Simulation summary

Within r²SCAN, BaS3 (space group P-421m) is found to have a volume of 25.2 Å³/atom. In experiments on BaS3 (P21212), the volume is 24.16 Å³/atom (diffraction).
Within r2SCAN+rVV10, LaNiCl (space group R-3m) is found to have a volume of 24.7 Å³/atom.
zinc-blende MgSe (space group F-43m) was studied in r2SCAN+rVV10, where its volume equals 26.0 Å³/atom.
Ni$_{18}$MnO$_{20}$ (space group I4/mmm) was studied in r2SCAN+U, where its volume equals 9.3 Å³/atom.
B2 ScIr (space group Pm-3m) was studied in r²SCAN, where its volume equals 16.6 Å³/atom. When it is measured, the volume is 16.48 Å³/atom (diffraction).
Ag$_{3}$ZrTe$_{4}$ (space group P-43m) was studied in r²SCAN, where its volume equals 33.4 Å³/atom.
Within r²SCAN, Tl$_{2}$LaBr$_{5}$ (space group Pnma) is found to have a volume of 33.5 Å³/atom.
PrTiGe (space group P4/nmm) was studied in DFT-LDA, where its volume equals 21.2 Å³/atom. As measured, it has a volume of 22.24 Å³/atom (diffraction).
Cr3Si-type Mo$_{3}$Sn was studied in OFR2, where its volume equals 16.3 Å³/atom.
MnVO$_{4}$ (space group Imma) was studied in r2SCAN+U, where its volume equals 10.6 Å³/atom.
Within r²SCAN, Sc$_{5}$As$_{4}$Te (space group Immm) is found to have a volume of 21.5 Å³/atom.
YCoC (space group P4$_{2}$/mmc) was studied in r²SCAN, where its volume equals 15.3 Å³/atom.
Within r²SCAN, Li$_{2}$AgF$_{4}$ (space group C2/c) is found to have a volume of 10.9 Å³/atom.
Within HSE, VO$_{2}$ (space group P-1) is found to have a volume of 11.4 Å³/atom. Experiment gives VO2 (P21/c) a volume of 9.84 Å³/atom (diffraction).
Within r2SCAN+rVV10, Ba$_{5}$Bi$_{2}$O$_{2}$ (space group P4/mmm) is found to have a volume of 33.9 Å³/atom.
Co$_{3}$PdN (space group Pm-3m) was studied in r²SCAN, where its volume equals 10.9 Å³/atom.
Mg$_{5}$Ta$_{3}$N$_{8}$ (space group R-3m) was studied in r²SCAN, where its volume equals 10.4 Å³/atom.
LiMgPO$_{4}$ (space group Cmcm) was studied in r²SCAN, where its volume equals 9.7 Å³/atom. Experiment gives LiMgPO4 (Pnma) a volume of 10.05 Å³/atom (diffraction).
Within r²SCAN, Ho$_{4}$PtGa$_{12}$ (space group Im-3m) is found to have a volume of 18.2 Å³/atom.
LiCa$_{2}$Si$_{2}$ (space group C2/m) was studied in r²SCAN, where its volume equals 22.4 Å³/atom.
CuBe2GaS4 (space group I-42m) was studied in r²SCAN, where its volume equals 16.4 Å³/atom.
Within r²SCAN, In$_{2}$Ga$_{4}$O$_{9}$ (space group P-3c1) is found to have a volume of 10.6 Å³/atom.
Within r2SCAN+rVV10, ZnTe is found to have a volume of 28.1 Å³/atom. Experimentally, ZnTe (F-43m) has a volume of 28.22 Å³/atom (diffraction).
Within r²SCAN, SrMg3GeN4 (space group Cm) is found to have a volume of 13.1 Å³/atom.